First-principles data

formula  space group  system  method  remark  result  experiment
C22H10Cl4N2  #2  -  r²SCAN+rVV10  -  CBM effective mass 1.97 m_0  -
As1 Rh1 S1  #31  -  sX-LDA  -  calculated minimum direct band gap 1.632 eV  -
Ru2 Ta1 Ti1  #123  -  DFT-HSE06  -  calculated VBM–CBM gap 0.00 eV  -
Ni1 Ru3 W2  #8  -1.2% isotropic strain within the (100) plane  DFT-PBEsol  -  average DOS within approximately ±0.2 eV of the Fermi level 1.021 states/eV per atom; strain-induced change in total energy 4.846 meV per atom; mean in-plane normal stress in the tension-positive convention -4.758 GPa  -
Ge2 Pt1 Ti1  #26  -3% [010] uniaxial strain  DFT-PBEsol  -  average DOS within approximately ±0.2 eV of the Fermi level 0.566 states/eV per atom; strain-induced change in total energy 5.302 meV per atom; axial stress under uniaxial loading (tensile positive) -2.992 GPa  -
MgLaYO4  Aem2  on the lattice of MgLaScO4  DFT-r2SCAN  -  calculated minimum direct band gap 4.477 eV  -
HfPd4Al3  R-3m  -1% biaxial strain in the (0001) plane  PET-OMAD-S (machine-learned potential)  -  volume per atom 15.0 Å³/atom  -
diplatinum silicide  #194  -  DFT-r2SCAN  -  average DOS within approximately ±0.2 eV of the Fermi level 0.352 states/eV per atom  -
Al3 Ga1 Mg2 O8  #160  +1.2% isotropic strain within the (10-10) plane  evGW0@r²SCAN  -  calculated minimum direct band gap 6.577 eV  -
SrCuSb  P63/mmc  -  vdW-DF-cx  -  volume per atom 25.3 Å³/atom  -
Al2 Ir3 Nb1  #123  -  SG4  -  elastic stiffness coefficient c33 411.5 GPa; elastic stiffness coefficient c44 166.3 GPa; νH 0.269; polycrystalline longitudinal elastic wave velocity vl 5.680 km/s; polycrystalline shear wave velocity 3.194 km/s; Debye temperature from elastic wave velocities 438.2 K  -
Ag1 Cu1 F8 Ti1  #156  under 8 GPa  DFT-PBEsol  doubtful  average DOS within approximately ±0.4 eV of the Fermi level 0.576 states/eV per atom; largest atomic spin magnetic moment 0.170 μB  -
Hf2 S1 Se3  #156  -  DFT-HSE06  -  calculated VBM–CBM gap 1.25 eV  Hf2 S1 Se3 (alloy, P-3m1): band gap = 1.35 eV (300 K, optical absorption edge)
L12 TiPt3  Pm-3m  -3% uniaxial strain along [110], other dimensions held  PBEsol+D3(BJ)  -  strain-induced change in total energy 22.70 meV per atom; axial stress under uniaxial loading (tensile positive) -17.86 GPa  -
Al4 Ge1 S10 Zr1  #38  -  DFT-PBEsol  doubtful  CBM effective mass 0.73 m_0  -
Au1 Rh1 Ta1  #107  -  MACE-MPA-0 (machine-learned potential)  -  elastic stiffness coefficient c44 79.39 GPa; νH 0.352  -
C8H10P2  #14  -  r²SCAN+D3(BJ)  without LO-TO splitting  highest Γ-point phonon frequency 3082 cm^-1  -
copper(II) selenide  #12  -  DFT-r2SCAN  -  volume per atom 18.0 Å³/atom  CuSe (P63/mmc): volume = 19.31 Å³/atom (diffraction)
Ge3 Si2 Y2  #12  -  DFT-PBEsol  -  average DOS within approximately ±0.2 eV of the Fermi level 0.332 states/eV per atom; arithmetic mean of the Voigt and Reuss shear moduli 35.85 GPa; Young's modulus (Voigt–Reuss–Hill average) 93.87 GPa; νH 0.309; polycrystalline longitudinal elastic wave velocity vl 4.830 km/s; polycrystalline shear wave velocity 2.538 km/s  -
Hf1 Sb1 V1  #139  -  DFT-PBEsol  -  bulk modulus B 136 GPa  -
Co5 Ni3  #119  -  EAM (force field)  -  elastic stiffness coefficient c44 109.6 GPa; νH 0.326; polycrystalline longitudinal elastic wave velocity vl 5.553 km/s; polycrystalline shear wave velocity 2.820 km/s; Debye temperature from elastic wave velocities 422.3 K  -
Ag8 Tl1  #139  -  PET-MAD-S 1.6 (machine-learned potential)  -  bulk modulus B 76 GPa  -
Cr11 Si5  #221  -  r²SCAN+rVV10  doubtful  net magnetic moment μ 0.62 μ_B/atom  -
As1 Pb1 Rh2  #26  in the Rh2GeAs lattice  DFT-r2SCAN  -  average DOS within approximately ±0.2 eV of the Fermi level 0.218 states/eV per atom  -
Ca1 Cu4 In1  #216  under 2 GPa  PET-OMAD-S (machine-learned potential)  -  volume per atom 14.8 Å³/atom  -
Si3 Y1  #139  -  DFT-HSE06  -  bulk modulus B 95 GPa  -
C2 Fe1 Y1  #38  -  DFT-r2SCAN  doubtful; without LO-TO splitting  highest Γ-point phonon frequency 1222 cm^-1  -
C10F22  P-1  -  HSE06+D3(BJ)  -  CBM effective mass 2.58 m_0  -
Pb1 Pt7  #225  +2% isotropic strain within the (110) plane  SevenNet-0 (machine-learned potential)  -  volume per atom 16.8 Å³/atom  -
manganese sulfide  #136  under 5 GPa  MACE-MPA-0 (machine-learned potential)  -  volume per atom 16.5 Å³/atom  MnS (F-43m) at ambient pressure: volume = 21.95 Å³/atom (diffraction)
Ba3ZnSe4  R-3c  -  MACE-MPA-0 (machine-learned potential)  -  arithmetic mean of the Voigt and Reuss shear moduli 19.27 GPa; Young's modulus (Voigt–Reuss–Hill average) 48.94 GPa; elastic stiffness coefficient c11 69.40 GPa; elastic stiffness coefficient c12 24.12 GPa; elastic stiffness coefficient c13 18.81 GPa; elastic stiffness coefficient c33 58.89 GPa  -
SrGa2  P6/mmm  +3% uniaxial strain along [1-100]  MACE-MPA-0 (machine-learned potential)  without LO-TO splitting  highest Γ-point phonon frequency 179 cm^-1  -